DFT results

Cd$_{2}$Na$_{2}$S$_{3}$ in R$\bar{3}$m | HSE06+D3 | mean atomic volume 20 A^3/atom
Mg$_{16}$BiSi$_{7}$O$_{31}$F in Cm | r2SCAN0 | mean atomic volume 10 A^3/atom
Ti$_{3}$Cu$_{2}$La$_{2}$O$_{10}$ in Cmce | hybrid DFT (HSE06) | mean atomic volume 13 A^3/atom
PdAg$_{2}$RbCsTe$_{3}$ in Cmce | r2SCAN+rVV10 | mean atomic volume 31 A^3/atom
Bi$_{2}$Ba$_{5}$Te$_{2}$ in R3 | r2SCAN+rVV10 | mean atomic volume 43 A^3/atom
Ti$_{3}$InS$_{6}$ in C2/m | r2SCAN+rVV10 | mean atomic volume 21 A^3/atom
Li2ThO3 in Cmmm | DFT (r2SCAN) | mean atomic volume 14 A^3/atom
PtCa$_{4}$O$_{6}$ in R$\bar{3}$c | DFT (r2SCAN) | mean atomic volume 13 A^3/atom; vs observed: volume 12.87 Å³/atom (296 K, diffraction)
Zn$_{3}$Cs$_{4}$F$_{10}$ in Cmce | DFT (r2SCAN) | mean atomic volume 18 A^3/atom; vs observed: volume 18.35 Å³/atom (293 K, diffraction)
ZrSiSb in P4/nmm | DFT (r2SCAN) | mean atomic volume 20 A^3/atom
Ca9Y2O12 in C2/m | hybrid DFT (HSE06) | mean atomic volume 14 A^3/atom
CuNaTe in I4$_{1}$md | DFT (r2SCAN) | mean atomic volume 24 A^3/atom; vs observed: CuNaTe (P4/nmm): volume 22.73 Å³/atom (diffraction)
PtNiTa in Ama2 | DFT (r2SCAN) | mean atomic volume 15 A^3/atom
NaBaAl3N4 in P-1 | hybrid DFT (HSE06) | mean atomic volume 13 A^3/atom
Sc3Al in Pm-3m | DFT (r2SCAN) | mean atomic volume 22 A^3/atom
Ga$_{2}$Na$_{2}$SiSe$_{6}$ in I4/mcm | r2SCAN+rVV10 | mean atomic volume 25 A^3/atom
PbTi$_{2}$N in P6$_{3}$/mmc | OFR2 | mean atomic volume 15 A^3/atom
Cu$_{3}$Li in P6$_{3}$/mmc | DFT (r2SCAN) | mean atomic volume 12 A^3/atom
TiPtCl$_{6}$ in I4$_{1}$22 | r2SCAN+U | mean atomic volume 36 A^3/atom
tin diselenide in P2/m | r2SCAN+rVV10 | mean atomic volume 26 A^3/atom; vs observed: SnSe2 (P-3m1): volume 25.73 Å³/atom (diffraction)
Zn$_{2}$CdMgS$_{4}$ in I$\bar{4}$ | r2SCAN+rVV10 | mean atomic volume 21 A^3/atom
Pt$_{2}$NiV in Pmmn | DFT (r2SCAN) | mean atomic volume 13 A^3/atom
Pd2AgAs6 in Pca21 | DFT (r2SCAN) | mean atomic volume 19 A^3/atom
Cs4In3AlTe8 in Cc | r2SCAN+rVV10 | mean atomic volume 42 A^3/atom